Computed values

According to r2SCAN meta-GGA, the (111) surface of cubic diamond (carbon) (H-passivated thin film, t = 12.3 Å) has an electron affinity of 0.41 eV.
At the DFT-LDA level, a two-dimensional (2D) nanosheet of CdI2-type hafnium(IV) selenide (2L) shows an electron affinity of 5.31 eV.
At the PBE+SOC level, the (110) surface of GaP (gallium monophosphide) (7.7 Å thin film) shows an electron affinity of 4.16 eV. In the lab, it shows an electron affinity of 3.74 eV ((110) face, photoemission ionisation energy less the band gap).
At the DFT (PBE) level, the (110) surface of antifluorite Na2Se (Fm-3m) (4.8 Å film) shows an electron affinity of 2.28 eV.
According to r2SCAN+D4, a two-dimensional (2D) nanosheet of rhombohedral Al2SSe (R3m, rhombohedral) (2L) has an electron affinity of 4.02 eV.
According to HSE06@PBE, a two-dimensional (2D) nanosheet of trigonal GeSe6Sn2 (P-31m, trigonal) (2L) has an electron affinity of 5.32 eV.
According to AM05, the (11-20) surface of rhombohedral Sr2NF (strontium nitride fluoride) (R-3m, rhombohedral) (5.7 Å thin film) (remark: doubtful: the pseudopotential, basis or grid may have caused an error) has an electron affinity of 1.14 eV.
At the DFT-LDA level, the α-cristobalite-like carbon dioxide(100) surface (P4_12_12, tetragonal) (6.0 Å thin film) shows an electron affinity of 4.29 eV.
At the PBE0@PBE level, the monoclinic Ge6Si(100) surface (C2/m, monoclinic) (H-passivated thin film, t = 16.3 Å) shows an electron affinity of 3.23 eV.
According to HSE03, a two-dimensional (2D) nanosheet of monoclinic BiSbSeTe2 (P2/m, monoclinic) (2L) has an electron affinity of 4.48 eV.
At the PBE+D3(BJ) level, the orthorhombic GeO4Si(010) surface (Cmmm, orthorhombic) (12.3 Å thin film) shows an electron affinity of 5.55 eV.
According to RPBE, the bronze-phase titanium(IV) oxide(110) surface (3.6 Å thin film) has an electron affinity of 4.03 eV. As measured, TiO2 (phase not stated) has an electron affinity of 4.8 eV (single crystal, (110) face, derived from measured work function minus bulk Fermi level depth, UPS and conductivity).
At the HSE06@PBE level, the (010) surface of GaAl2PAs2 (Imm2) (12.0 Å film) shows an electron affinity of 3.90 eV.
According to DFT (PBEsol), the (11-20) surface of α-GeTe (R3m) (8.3 Å film) has an electron affinity of 4.10 eV. Experimentally, GeTe (R3m) has an electron affinity of 4.2 eV (2e+20 carriers per cm³, from Al-Al2O3-GeTe junction, tunnelling).
According to DFT (PBEsol), the tetragonal S2Sc2Se(100) surface (I-4m2, tetragonal) (11.3 Å thin film) has an electron affinity of 5.68 eV.
At the PBE+D3(BJ) level, the (110) surface of cubic LaH3 (lanthanum(III) hydride) (Fm-3m, cubic) (11.7 Å thin film) shows an electron affinity of 1.79 eV.
At the rev-vdW-DF2 level, a two-dimensional (2D) nanosheet of orthorhombic MoSe4W (Pmmn, orthorhombic) (5L) shows an electron affinity of 4.25 eV.
According to DFT-LDA, a two-dimensional (2D) nanosheet of monoclinic NbOI2 (niobium oxydiiodide) (C2, monoclinic) (3L) (remark: doubtful) has an electron affinity of 4.59 eV.
According to AM05, the zinc-blende GeSi(110) surface (H-passivated thin film, t = 9.8 Å) has an electron affinity of 3.43 eV.
At the HSE06@PBE level, a two-dimensional (2D) nanosheet of 1T-stannic selenide (2L) shows an electron affinity of 5.15 eV. Experimentally, SnSe2 (P-3m1) has an electron affinity of 5.18 eV (n-type).
According to DFT-LDA, a two-dimensional (2D) nanosheet of ReSe4V has an electron affinity of 4.31 eV.
At the DFT (PBE) level, the trigonal Al2AsCaGa(11-20) surface (P3m1, trigonal) (8.5 Å thin film) shows an electron affinity of 3.59 eV.
According to HSE06 hybrid DFT, the (001) surface of rock-salt SnSe (Fm-3m) (12.1 Å film) has an electron affinity of 3.54 eV. Experiment gives SnSe (orthorhombic (GeS-type, Pnma)) an electron affinity of 4.03 eV ((100) face, photoemission plus optical absorption).
At the DFT (PBEsol) level, a slab cut parallel to the (0001) plane of Gd2O3 (gadolinium sesquioxide) (with a thickness of about 12 Å) shows an electron affinity of 2.86 eV.